Calculations on B2 LaCd with DFT (PBE) yield an average volume per atom of 30.6 Å³ per atom. In the lab, it shows a volume of 29.89 Å³/atom (diffraction).

With r2SCAN+rVV10, we obtain for monoclinic Tl2AlTeI3 (P2_1/c) an average volume per atom of 39.3 Å³ per atom.

With r2SCAN meta-GGA, we obtain for tetragonal BaRh4Ge4 (I4/m) an average volume per atom of 18.9 Å³ per atom.

With r2SCAN meta-GGA, we obtain for monoclinic Hg2Mo2O7 (P2/c) an average volume per atom of 15.2 Å³ per atom.

Calculations on trigonal Ta5Ni6Sn6 (P31m) with r2SCAN meta-GGA yield an average volume per atom of 17.4 Å³ per atom.

With r2SCAN+rVV10, we obtain for Li8HgCd3Cl16 (Pm) an average volume per atom of 20.4 Å³ per atom.

Calculations on ilmenite-type KSbO3 with HSE06+D3 yield an average volume per atom of 14.9 Å³ per atom. In experiments on it, the volume is 15.11 Å³/atom (diffraction).

Calculations on orthorhombic Ca2LaMg4Ge4 (Immm) with r2SCAN meta-GGA yield an average volume per atom of 22.7 Å³ per atom.

Calculations on hexagonal Ni2SbTe2 (P6_3/mmc) with r2SCAN meta-GGA yield an average volume per atom of 21.7 Å³ per atom. In the lab, it shows a volume of 20.63 Å³/atom (diffraction).

Calculations on cubic BeTe (F-43m) with HSE06 hybrid DFT yield an average volume per atom of 22.4 Å³ per atom.

Calculations on NaBiCl6 (R-3) with vdW-DF3-opt2 yield an average volume per atom of 26.8 Å³ per atom.

With r2SCAN meta-GGA, we obtain for orthorhombic MoAl3 (Immm) an average volume per atom of 15.0 Å³ per atom. In the lab, MoAl3 (Cm) shows a volume of 15.11 Å³/atom (diffraction).

With r2SCAN meta-GGA, we obtain for monoclinic AgCdInS3 (Cc) an average volume per atom of 25.0 Å³ per atom.

With DFT (PBE), we obtain for tetragonal IrBe2B2 (I4/mmm) an average volume per atom of 8.5 Å³ per atom.

Calculations on C-type Tm2Si2O7 with r2SCAN meta-GGA yield an average volume per atom of 12.6 Å³ per atom. Experimentally, it has a volume of 12.69 Å³/atom (293 K, diffraction).

With r2SCAN meta-GGA, we obtain for tetragonal PrCo4B4 (P4_2/n) an average volume per atom of 10.4 Å³ per atom.